First-principles data

| formula | space group | system | method | remark | result | observed |
|---|---|---|---|---|---|---|
| ScRhGa intermetallic | Pnma | - | GGA-PBEsol | - | bulk modulus 132 GPa | - |
| YZr₇ intermetallic | Immm | - | MACE-MPA-0 (machine-learned potential) | - | energy of formation 0.0 eV/atom | - |
| IrNi6 | R-3m | - | SevenNet-l3i5 (machine-learned potential) | - | lowest optical phonon at the zone centre (negative if imaginary) 44.77 cm⁻¹ | - |
| Ba₂MnO₃ (barium manganese oxide) | P-3m1 | under 4 GPa | LDA+U | - | calculated band gap 1.2 eV | - |
| C₁₀H₁₂As₂O₄ | P-1 | - | TASK | - | mean electron mass 1.83 m_e | - |
| BeAg2F4 | I-42m | - | PET-MAD-S 1.6 (machine-learned potential) | - | lowest optical phonon at the zone centre (negative if imaginary) -39.39 cm⁻¹ | - |
| SnZn4S3Se2 | Imm2 | - | HSE | - | calculated smallest direct gap 1.883 eV | - |
| 3R-niobium disulfide | R3m | - | optPBE-vdW | - | density of states within about 0.2 eV of the Fermi level 0.970 states/eV per atom; mean Fermi velocity 2.058 10⁵ m/s; shear modulus (Hill average) 22.56 GPa; Young's modulus (Hill average) 57.91 GPa; elastic constant C11 164.9 GPa; elastic constant C12 62.61 GPa | - |
| C12H9NOS2 | P21/c | at 1 GPa | r²SCAN+rVV10 | - | calculated band gap 2.6 eV | - |
| MnCo2In3 | P4/mmm | - | HSE | doubtful: it includes the strain energy of another functional's geometry | energy of formation 0.2 eV/atom | - |
| Ba₃EuTi₄O₁₀ (barium europium titanium oxide) | I4/mmm | - | GGA-PBEsol | - | volume 14 Å³/atom | - |
| NaRhS2 | P-3m1 | - | PET-OMat-S (machine-learned potential) | - | shear modulus (Hill average) 34.32 GPa; Young's modulus (Hill average) 88.11 GPa; elastic constant C11 143.1 GPa; elastic constant C12 51.30 GPa; elastic constant C13 37.45 GPa; elastic constant C33 90.92 GPa | - |
| TiNbRu₂Co₂ intermetallic | Imm2 | - | HSE | - | volume 14 Å³/atom | - |
| LiOsP2O6 | R3m | - | r²SCAN | - | largest spin moment on one atom 2.005 μB | - |
| Mo₂IrNiSi₂ (molybdenum iridium nickel silicide) | F-43m | under 8 GPa | PET-OMat-S (machine-learned potential) | - | volume 15 Å³/atom | - |
| BaLa₂PbO₆ (barium lanthanum lead oxide) | R-3 | - | TASK | - | onset of strong absorption (10 per μm) 3.950 eV; reflectance at 589 nm 10.84 %; refractive index at 589 nm 1.981; extinction coefficient at 589 nm 0.000; refractive index at 193 nm 2.755; extinction coefficient at 193 nm 0.741 | - |
| HfSnPtSe₆ (hafnium tin platinum selenide) | R3 | under 4 GPa | r²SCAN+rVV10 | - | calculated smallest direct gap 1.204 eV | - |
| RbCuF₆ (rubidium copper fluoride) | R-3m | - | optB88-vdW | doubtful: the gap is so narrow that the bands may be inverted | mean electron mass 2.69 m_e | - |
| Ag₃BiCsRb₂Sb | R3m | - | HSE | - | energy of formation -0.4 eV/atom | - |
| MgZr₄N₅ (magnesium zirconium nitride) | Immm | - | r²SCAN | - | bulk modulus 240 GPa | - |
| RuGa₂ intermetallic | Fddd | biaxially strained by +1% in the (001) plane | GGA-PBEsol | doubtful: the gap is so narrow that the bands may be inverted | mean electron mass 2.36 m_e | - |
| zinc selenate | I4₁/a | lattice parameters set to ZnMoO₄ values | LAK | - | calculated band gap 2.3 eV | - |
| ordered Hf₀.₅Zr₀.₅TiNiRu | P-4m2 | - | r²SCAN | without LO-TO splitting | top optical phonon 277 cm-1 | - |
| barium indate | Ima2 | uniaxially strained by -2% along [010] | r²SCAN | - | lattice constant a 16.89 Å; lattice constant b 6.022 Å; lattice constant c 6.004 Å; density 6.356 g/cm³; mean distance to the nearest neighbour 2.212 Å; shortest distance from Ba to its first shell of neighbours 2.644 Å | Ba2In2O5 (Ima2): a = 16.754, b = 6.105, c = 5.973 Å (diffraction, on the paper's own axes) |